compound; space group; case; lab value; functional; remark; result
NiMn2O6; Pnnm; element: Li; -; r2SCAN+U; -; calculated bandgap of the Li-filled structure 1.76 eV
triclinic TlSbTe2 (thallium antimony telluride); #2; -; -; a learned potential, harmonic, on a structure that the potential relaxed and DFT didn't; -; "wavenumber of the lowest-lying q = 0 optical phonon computed with an ML potential (negative for an unstable mode) 14 cm-1; ω_max(Γ) (MLIP, no LO-TO splitting) 175 cm-1; phonon ω_min over cell-doubling q (ML potential, < 0 if imaginary) 10 cm-1; frequency of the most unstable phonon mode with a machine-learned interatomic potential (negative, or 0 if all modes are stable) 0 cm-1; highest phonon wavenumber calculated with a machine-learning force field 179 cm-1; first moment of the normalised phonon DOS from a machine-learned potential 78 cm-1"
tetragonal SnNi2Sr5; #140; -; -; r²SCAN; -; enthalpy of formation -0.2 eV per atom
Fe2IrO6; P42/mnm; -; -; r²SCAN; -; enthalpy of formation -1.3 eV per atom
tetragonal ReZnF6; #83; -; -; r²SCAN; -; enthalpy of formation -2.3 eV per atom
hexagonal KNiCl3 (potassium nickel trichloride); #185; -; -; r2SCAN+U+rVV10; -; calculated bandgap energy 3.4 eV
ScCl3; R-3; no spin; ScCl3 (R-3): volume = 26.11 Å³/atom (293 K, diffraction); r2SCAN+rVV10; -; average volume per atom 26 A^3/atom
tetragonal BeFe2Na4As4; #121; -; -; r2SCAN+rVV10; -; "maximum altermagnetic spin splitting 0.92 eV; avg. altermagnetic splitting ΔE_avg 0.148 eV; altermagnetic (AM) stabilisation energy ΔE = min(E_non-AM) − min(EAM) 7.5 meV per magnetic atom"
triclinic Sc2HgSe4; #2; -; -; r2SCAN+rVV10; -; average volume per atom 25 A^3/atom
hexagonal NiMn2Mg2As3; #194; -; -; r²SCAN; -; "ρ_calc 5.08 g/cm^3; cohesive energy (E_coh) 3.38 eV per atom; DOS at the Fermi level 0.33 per eV per atom"
orthorhombic Ag2YLuSe4; #74; -; -; r2SCAN+rVV10; -; total magnetic moment per atom 0.0 Bohr magnetons per atom
Cs2CuInCl6; P-6m2; -; -; r2SCAN+rVV10; -; enthalpy of formation -1.7 eV per atom
tetragonal Rh3Y2B3C2; #129; -; -; the learned potential PET-MAD, at its own relaxed structure and not DFT's; -; "volume V from ML-potential-only geometry optimization 12.70 A^3/atom; formation energy (MLIP relaxation, no DFT) -0.670 eV per atom; distance to the convex hull for the structure optimised solely with a machine-learnt potential 24 meV atom⁻¹"
galaxite (manganese aluminum oxide); -; double counting: following, kelvin: 600; -; PBEsol+DMFT at 600 K, paramagnetic; -; "DMFT band gap in the paramagnetic phase 5.0 eV; maximum persistent local moment μ_loc (one Cartesian component, paramagnetic DMFT) 4.8 Bohr magnetons; largest single-axis instantaneous local moment from dynamical mean-field theory 4.84 Bohr magnetons"
tetragonal ordered Rb0.5Na0.5TlTe2; #97; -; -; r2SCAN+rVV10; -; "ρ_calc 6.24 g/cm^3; energy relative to competing phases 52 meV atom⁻¹; cohesive energy (E_coh) 2.64 eV per atom"
orthorhombic MoYN3; #33; -; -; HSE; -; calculated bandgap energy 2.1 eV
MgNiCo2O4; C2/m; -; -; r2SCAN+U; -; enthalpy of formation -1.7 eV per atom
orthorhombic AlNiB; #63; -; -; GGA-PBE; -; total magnetic moment per atom 0.0 Bohr magnetons per atom
CsFeO2; P63mc; element: Fe; -; r2SCAN, contact part; -; Fermi contact field at the iron nucleus 33.8 T
orthorhombic PtTaB; #63; -; -; r²SCAN; -; calculated bandgap energy 0.0 eV
layered lithium chromium oxide; #166; -; ordered moment = 2.68 μB (for Cr, give or take 0.13); r2SCAN+U; -; "largest atomic magnetic moment 2.41 Bohr magnetons; magnetization 0.00 T; energy change from FM to the most stable non-FM ordering -45 meV per magnetic atom"
Sm3ReC; Pmmm; -; -; r²SCAN; -; "ρ_calc 8.62 g/cm^3; DOS at the Fermi level 0.63 per eV per atom"
Sr2Au6Cd11; R-3m; -; -; r²SCAN; -; average volume per atom 22 A^3/atom
tetragonal Co2MgCs2Se4; #134; -; -; r2SCAN+rVV10; -; "ρ_calc 4.86 g/cm^3; energy relative to competing phases 51 meV atom⁻¹; cohesive energy (E_coh) 3.64 eV per atom"
MnCr2SeS3; Cm; -; MnCr2SeS3 (spinel, Fd-3m): saturation moment per atom = 0.42 μB (1.5 K, extrapolated to zero field, magnetization); r²SCAN; -; total magnetic moment per atom 1.6 Bohr magnetons per atom
K2PdC2; P-3m1; -; -; PBEsol, at 300 K with vibrations; -; finite-temperature volume V at 300 K (DFT-PBEsol, vibrations included) 23.93 A^3/atom
monoclinic HfScSe4; #10; -; -; r2SCAN+rVV10; -; enthalpy of formation -1.5 eV per atom
ReF4; Fdd2; -; -; r²SCAN; -; average volume per atom 14 A^3/atom
CdMnCrO4; P4122; -; -; r2SCAN+U; -; enthalpy of formation -2.0 eV per atom
trigonal WNiCsCl6; #149; -; -; r2SCAN+U+rVV10; -; "ρ_calc 3.63 g/cm^3; energy relative to competing phases 34 meV atom⁻¹"
hexagonal NdRbTe2; #194; -; -; GGA-PBE; 4f moments left out; total magnetic moment per atom 0.0 Bohr magnetons per atom
orthorhombic CrV2Si; #40; -; -; r²SCAN; -; enthalpy of formation -0.4 eV per atom